Calculated properties

crystal; symmetry; case; measured; theory; remark; result
α-Mg3Sb2; -; -; -; PET-OMat-S (machine-learned potential); -; minimum optical phonon frequency ω_min at the Γ point (imaginary modes negative) 71.43 1/cm
monoclinic Sn4GeSi7; Cm, #8; -; -; DFT (LDA); -; calculated band gap E_g 0.0 eV
orthorhombic Fe2PtCo; Pmmm, #47; same cell size and shape as Fe2PtPd; -; DFT-PBEsol; -; "average nearest-neighbor distance 2.587 Å; average distance from the Co site to its 12 nearest neighbors 2.636 Å"
tetragonal PbTiO3; -; +1.5% uniaxial strain parallel to [100]; "unstrained PbTiO3 (P4mm): density 7.96 g/cm³; unstrained PbTiO3 (tetragonal perovskite, P4mm): a = 3.895, c = 4.146 Å (298 K)"; DFT-PBE; -; "lattice parameter c 4.722 Å; volumetric mass density 7.147 g/cc; average nearest-neighbor distance 1.991 Å; d_min(O–first shell) 1.740 Å; longest O–neighbour distance in the first coordination sphere 2.012 Å; average lateral strain -0.732 %"
rock-salt SrSe; Fm-3m, #225; -; zone-centre TO phonon 141 cm⁻¹; SevenNet-l3i5 (machine-learned potential); without LO-TO splitting; ω_max(Γ) 118 1/cm
tetragonal TiNbO4; I-4m2, #119; -; -; DFT (LDA); doubtful; volume 12 Å3/atom
cubic Pb2ZrTiO6; Fm-3m, #225; at a pressure of 2.5 GPa; -; PET-OMat-S (machine-learned potential); -; enthalpy relative to the P4/mmm phase -17.72 meV atom⁻¹
tetragonal CaCdMo2O8; I-4, #82; -0.5% (100) biaxial strain; -; DFT-PBEsol; -; "strain energy 0.318 meV atom⁻¹; mean in-plane stress σ_∥ (positive = tensile) -0.658 GPa"
tetragonal CdZnS2; P-4m2, #115; -1% (110) biaxial strain; -; HSE06@PBE; -; calculated band gap E_g 2.3 eV
tetragonal Pb3SnSeTe3; P4/mmm, #123; +1% uniaxial strain parallel to [110]; -; GFN1-xTB (tight binding); -; volume 28 Å3/atom
monoclinic Sn2Ge3SSe4; Cm, #8; +1% (001) biaxial strain; -; DFT-r2SCAN; -; volume 25 Å3/atom
La2ScFeO6; P4/mmm; at 5 GPa; -; MACE-MPA-0 (machine-learned potential); -; volume 12 Å3/atom
monoclinic Ta2VNb3C6; C2/m, #12; +1.5% (100) biaxial strain; -; DFT-PBEsol; -; "density of electronic states g(E) within roughly 0.4 eV on either side of the Fermi level 0.404 states/eV per atom; strain energy 11.43 meV atom⁻¹; mean in-plane stress σ_∥ (positive = tensile) 11.20 GPa"
IrRhCo8; P3m1; +1.5% biaxial strain in the (0001) plane; -; MACE-MPA-0 (machine-learned potential); -; "strain energy 7.743 meV atom⁻¹; mean in-plane stress σ_∥ (positive = tensile) 6.699 GPa"
orthorhombic AgGaS2; Amm2, #38; -; AgGaS2 (I-42d): volume 21.15 Å³/atom (diffraction); DFT-r2SCAN; -; volume 20 Å3/atom
rock-salt RbH; Fm-3m, #225; -2% (001) biaxial strain; unstrained RbH (Fm-3m): volume 27.50 Å³/atom (diffraction); MACE-MPA-0 (machine-learned potential); -; volume 26 Å3/atom
rhombohedral Co4NiSi10; R-3m, #166; -; -; GFN1-xTB (tight binding); -; volume 14 Å3/atom
BaAl2; Fd-3m; -; a = 8.702 Å; DFT-PBEsol; -; "volumetric mass density 4.297 g/cc; average nearest-neighbor distance 3.138 Å; a 8.394 Å; average distance from the Al site to its 6 nearest neighbors 2.968 Å"
monoclinic Ti4Se3Te5; Pm, #6; -; -; DFT (LDA); -; calculated band gap E_g 0.0 eV
cubic LiCdF3; Pm-3m, #221; -; -; DFT (LDA); doubtful; orientationally averaged effective hole mass (harmonic average) 0.899 m_0
orthorhombic TiRu3Al6; Amm2, #38; -1% (010) biaxial strain; -; DFT-r2SCAN; -; "a 4.310 Å; lattice parameter b 4.380 Å; lattice parameter c 14.72 Å; volumetric mass density 6.132 g/cc; average nearest-neighbor distance 2.554 Å; d_min(Ti–first shell) 2.638 Å"
trigonal InGaSb2; P3m1, #156; -; -; LAK; -; formation energy from the elements -0.3 eV/atom
tetragonal LiBiTi2O6; P4/mmm, #123; -; -; DFT-HSE06; -; calculated minimum direct band gap 3.821 eV
SnS2; -; 2D form; -; PET-MAD-S 1.6 (machine-learned potential); -; in-plane ⟨Y_2D⟩ 67.93 N/m